DFT results

When an isolated sheet of brucite-type H<sub>2</sub>CoO<sub>2</sub> (1-layer-thick film) is calculated with PBEsol+DMFT, the maximum dynamically screened moment of a d shell in the paramagnetic state is 2.872 μB and the largest unscreened (instantaneous) d-shell local moment is 2.894 μB.

We ran r2SCAN on a neutral vacant Si site (site 1 of 3) in tetragonal Pt<sub>3</sub>TiCa<sub>2</sub>Si<sub>4</sub> [P-4m2, tetragonal] (40-atom simulation cell, with respect to the elemental phases) and found that its defect formation energy is 1.22 eV.

We ran r2SCAN+SOC on the (001) orthorhombic In<sub>6</sub>Rh<sub>5</sub> surface [Immm, orthorhombic] (thickness t = 6.8 Å) and found that its work function is 4.49 eV.

When BaB2SnO6 [R-3] is calculated with HSE06, the calculated max. energy gap near E<sub>F</sub> is 5.711 eV and the calculated electronic gap between occupied and empty levels is 5.711 eV.

We ran PBEsol on Mo on the Hf site in trigonal CrZr<sub>3</sub>Hf<sub>2</sub>N<sub>6</sub> [P-3m1, trigonal] (site fraction 1/6) (remark: doubtful: two programs disagree under PBEsol) and found that its substitution energy E<sub>sub</sub> is 3.05 eV.

When a neutral Br interstitial in rhombohedral HgSnCs<sub>2</sub>Br<sub>6</sub> [R-3, rhombohedral] (supercell size: 30 atoms) is calculated with HSE06 (remark: doubtful), the calculated max. energy gap near E<sub>F</sub> is 0.606 eV.

We ran vdW-DF-C09 on a neutral Fe interstitial in RbAg2FeV2O8 [P-3] (42-atom cell) (remark: not the ground state) and found that its total spin magnetic moment of the cell is 17 μB and its max. atomic spin moment m<sub>s</sub> is 3.685 μB.

When Sn on the Ta site in orthorhombic lanthanum tantalate (LaTaO<sub>4</sub>) [Cmc2<sub>1</sub>, orthorhombic] (site fraction 1/4) is calculated with r2SCAN+D3(BJ)-ATM, the total spin magnetic moment of the cell is 1 μB and the max. atomic spin moment m<sub>s</sub> is 0.664 μB.

When Ag on the Ni site in orthorhombic Al<sub>6</sub>Ni<sub>2</sub>Co<sub>3</sub>Rh [Fmmm, orthorhombic] (site fraction 1/4) is calculated with r2SCAN, the unit-cell parameter a is 5.818 Å, the cell length b is 5.820 Å, the lattice parameter c is 17.48 Å, the average distance from the dopant site to its 8 nearest neighbors is 2.606 Å and the ΔV<sub>atom</sub>/V<sub>atom</sub> is 3.394 %.

We ran PBEsol on the (10-11) hexagonal close-packed ruthenium metal surface (thickness t = 6.1 Å) and found that its work function is 5.02 eV. Experiment gives Ru (P63/mmc) a work function of 4.52 eV (mean of literature values, surface cleanliness less certain).

We ran HISS on the (100) tetragonal NbYSi surface [I4/mmm, tetragonal] (thickness t = 5.9 Å) and found that its calculated band-gap energy is 0.00 eV.

We ran PBEsol on Zr substituting for Ti in Fe2TiO5 [C2/c] (1 in 4) and found that its calculated max. energy gap near E<sub>F</sub> is 0.551 eV and its calculated electronic gap between occupied and empty levels is 0.551 eV. In the lab, undoped Fe2TiO5 (alloy, Cmcm) shows a band gap of 1.81 eV (diffuse reflectance).

When rhombohedral TlAcSe<sub>2</sub> [R-3m, rhombohedral] is calculated with PET-MAD-S 1.6 (machine-learned potential), the volume per atom is 34.2 Å3/atom.

When the (0001) surface of Mg3Au2Ag2 [R-3m] (6.7 Å film) is calculated with r2SCAN (remark: doubtful), the work function is 3.79 eV.

We ran r2SCAN on a neutral vacant Si site (next to 3 Ge and 1 Si) in monoclinic SnGe<sub>8</sub>Si<sub>3</sub> [Cm, monoclinic] (24-atom simulation cell, with respect to the elemental phases) (remark: doubtful: a label or description may not fit the structure that was computed) and found that its defect formation energy is 1.77 eV.

When trigonal CdScCsBr<sub>6</sub> [P312, trigonal] is calculated with PET-MAD-S 1.6 (machine-learned potential), the volume per atom is 38.8 Å3/atom.